Calculated properties

When TlInTe5 (I-4) is calculated with PBEsol+SOC (remark: doubtful: it includes the strain energy of another functional's geometry), the E_f is -0.10 eV/atom.
When PdNiSn2 (Pmn21) is calculated with DFT-PBEsol, the E_f is -0.39 eV/atom.
When a sheet of SnHfO3 (R-3) (1 layer) is calculated with DFT-PBE (remark: doubtful: it includes the strain energy of another functional's geometry), the E_f is -2.58 eV/atom.
We ran vdW-DF-cx on GaIn3O6 (R3) and found that its E_f is -1.76 eV/atom.
In the lab, TaN (phase not stated) shows a formation enthalpy of -252.3 kJ/mol (298 K). We ran DFT-PBEsol on ε-tantalum mononitride (P-62m) and found that its E_f is -1.39 eV/atom.
In experiments on Zr2Ni (I4/mcm), the formation enthalpy is -112 kJ/mol (powder, calorimetry). When C16 Zr2Ni (I4/mcm) is calculated with DFT (LDA) (remark: doubtful: it includes the strain energy of another functional's geometry), the E_f is -0.34 eV/atom.
When Si3Ge2Sn (Imm2) is calculated with PET-OMAD-S (machine-learned potential), the E_f is 0.07 eV/atom.
When NiPd3GeSi3 (Pm) is calculated with DFT-PBEsol, the E_f is -0.56 eV/atom.
We ran DFT-r2SCAN on Ru3Ni (Cmc21) (remark: doubtful: it includes the strain energy of another functional's geometry) and found that its E_f is 0.12 eV/atom.
We ran SevenNet-l3i5 (machine-learned potential) on Ca2TiGeN4 (I-4) and found that its E_f is -1.00 eV/atom.
We ran WC on PtNiGeSi (Pmn21) (remark: doubtful: it includes the strain energy of another functional's geometry) and found that its E_f is -0.48 eV/atom.
When Li4H8O4IBr2Cl (Pm) is calculated with DFT (LDA) (remark: doubtful: it includes the strain energy of another functional's geometry), the E_f is -1.51 eV/atom.
We ran DFT-PBE on Sr4HfZrTi2O12 (I4/mmm) and found that its E_f is -3.18 eV/atom.
When Ca3Si5Ge (R3) is calculated with PET-OMat-S (machine-learned potential), the E_f is -0.38 eV/atom.
We ran PBE+D3(BJ) on Ga4TeSe3 (P2/m) and found that its E_f is -0.49 eV/atom.
When ScIn3O6 (R3) is calculated with SevenNet-l3i5 (machine-learned potential), the E_f is -2.04 eV/atom.